First-principles data

ordered GeSe₀.₇₅Te₀.₂₅ (Pm) was studied in sX-LDA, where its theoretical maximum gap around the Fermi energy equals 0.878 eV and its theoretical E_LUMO − E_HOMO equals 0.878 eV. BaPtSi₃ (I4mm) was studied in HISS, where its density of electronic states g(E) within roughly 0.2 eV on either side of the Fermi level equals 0.281 states/eV per atom. Within HSE06, the (11-20) surface of SrPtAs (P-6m2) (10.6 Å film) is found to have a theoretical Eg of 0.00 eV. Experiment gives bulk SrPtAs (P63/mmc) a band gap of 0 eV (a metal, no gap). Within HSE06, S substituting for As in chalcopyrite ZnSnAs2 (I-42d) (1 in 16) (remark: doubtful: it includes the strain energy of another functional's geometry) is found to have a ΔE_sub of 0.48 eV.